Calculated properties

monoclinic Ti$_{3}$ZrRu$_{4}$ [C2/m] by HSE -> density of states within about 0.4 eV of the Fermi level 0.183 states/eV per atom
monoclinic NaMnSi$_{2}$O$_{6}$ [C2/c], spins alternating (001) planes by r²SCAN -> volume 10.6 Å³ per atom [lab value: NaMnSi2O6 (C2/c): volume = 10.60 Å³/atom (diffraction)]
hexagonal BaPt$_{2}$Ge [P6$_{3}$/mmc] by SevenNet-l3i5 (machine-learned potential) -> shear modulus (Hill average) 18.96 GPa, Young's modulus (Hill average) 53.01 GPa, elastic constant C11 123.4 GPa, elastic constant C12 79.70 GPa, elastic constant C13 62.47 GPa, elastic constant C33 125.5 GPa
tetragonal Ca$_{2}$Ir$_{3}$As$_{4}$ [P4mm], +1.5% uniaxial strain along [001] by r²SCAN -> volume 19.2 Å³ per atom
Ca2Ir4InGe3 [P-4m2] by AM05 -> calculated band gap 0.00 eV
monoclinic C$_{6}$Br$_{6}$ [P2$_{1}$/c], +1.5% biaxial strain in the (100) plane, other dimensions held by CHGNet 0.3.0+D3(BJ) (machine-learned potential) (remark: doubtful: it relaxed to a cell whose proportions differ from the given one's by over 8%) -> energy relative to the unstrained cell 0.474 meV/atom, mean in-plane stress, positive in tension 0.221 GPa
cubic Ba$_{2}$OsCoO$_{6}$ [Fm$\bar{3}$m] by r²SCAN (remark: not the ground state; doubtful: the cell isn't fully relaxed) -> net moment 0.49 μB per atom
tetragonal Hf$_{3}$Au [P4/mmm] by GGA-PBEsol -> density of states within about 0.2 eV of the Fermi level 0.805 states/eV per atom, mean Fermi velocity 2.891 10⁵ m/s
trigonal Hf$_{3}$TiS$_{4}$Se$_{4}$ [P$\bar{3}$m1] by HSE06+D3(BJ) -> calculated smallest direct gap 0.800 eV
orthorhombic InTaO$_{4}$ [Cmcm] by TPSS -> hole mass (harmonic mean over directions) 1.519 m_e
YInHf2O7 [Imma], on the lattice of YInIr2O7 by r²SCAN+rVV10 -> calculated band gap 1.96 eV
orthorhombic C$_{14}$H$_{8}$ClNO$_{2}$ [P2$_{1}$2$_{1}$2$_{1}$], at 4.5 GPa by r²SCAN+D3(BJ) -> lowest optical phonon at the zone centre (negative if imaginary) 35.17 cm⁻¹